Within HSE06, HgBeS2 in I-42d, tetragonal is found to have a calculated E_g^dir of 2.53 eV and a calculated band-gap energy (incl. SOC) of 2.52 eV. Within HSE06, Sr2Cu2HfSe5 in C2/m, monoclinic is found to have a calculated E_g^dir of 1.01 eV and a calculated band-gap energy (incl. SOC) of 0.67 eV. Within HSE06, Zn3InGaO6 in R3m is found to have a calculated E_g^dir of 2.80 eV. CdZnSn2Sb4 in I-4, tetragonal was studied in HSE06, where its calculated E_g^dir equals 0.36 eV and its calculated band-gap energy (incl. SOC) equals 0.10 eV. Within r2SCAN+rVV10, Ag2MgSiSe4 in Pc is found to have a calculated E_g^dir of 1.81 eV. Tl2HgSnTe4 in I-42m was studied in r2SCANh, where its calculated E_g^dir equals 1.25 eV, its calculated band-gap energy (incl. SOC) equals 0.80 eV, its density equals 7.59 g/cm3 and its decomposition energy ΔE_d (compound minus competing phases) equals -17 meV/atom. Ag2HgSnTe2S2 in C2, monoclinic was studied in HSE06, where its calculated E_g^dir equals 0.83 eV. Within HSE06, CdAsP in I212121, orthorhombic is found to have a calculated E_g^dir of 1.76 eV. inverse spinel dizinc stannate in P4122, tetragonal was studied in HSE06, where its calculated E_g^dir equals 3.30 eV and its calculated band-gap energy (incl. SOC) equals 3.30 eV. Within HSE06, Cu2CdSiSeS3 in Cm, monoclinic is found to have a calculated E_g^dir of 2.10 eV and a calculated band-gap energy (incl. SOC) of 2.08 eV. Within HSE06, Zn4Sn3MoP16O48 in P1, triclinic is found to have a calculated E_g^dir of 3.45 eV. KSbP2S6 in P21, monoclinic was studied in HSE06, where its calculated E_g^dir equals 3.11 eV and its calculated band-gap energy (incl. SOC) equals 3.04 eV. Experimentally, it has an optical gap of 2.9 eV (give or take 0.1, at room temperature, by diffuse reflectance, on a powder) and a band gap of 2.9 eV (powder, 295 K, UV-vis diffuse reflectance). Within r2SCANh, CdZn7Ta8O28 in C2, monoclinic (without spin polarization) is found to have a calculated E_g^dir of 5.22 eV and a density of 6.88 g/cm3. Within HSE06, Pr2PtO4 in I4/mmm (remark: 4f levels left out) is found to have a calculated E_g^dir of 2.26 eV. BaGeTeO6 in P312, trigonal was studied in HSE06, where its calculated E_g^dir equals 5.29 eV, its calculated band-gap energy (incl. SOC) equals 5.13 eV, its density equals 5.47 g/cm3 and its decomposition energy ΔE_d (compound minus competing phases) equals -60 meV/atom. InAsTe3 in P21/m was studied in HSE06, where its calculated E_g^dir equals 0.48 eV and its calculated band-gap energy (incl. SOC) equals 0.09 eV.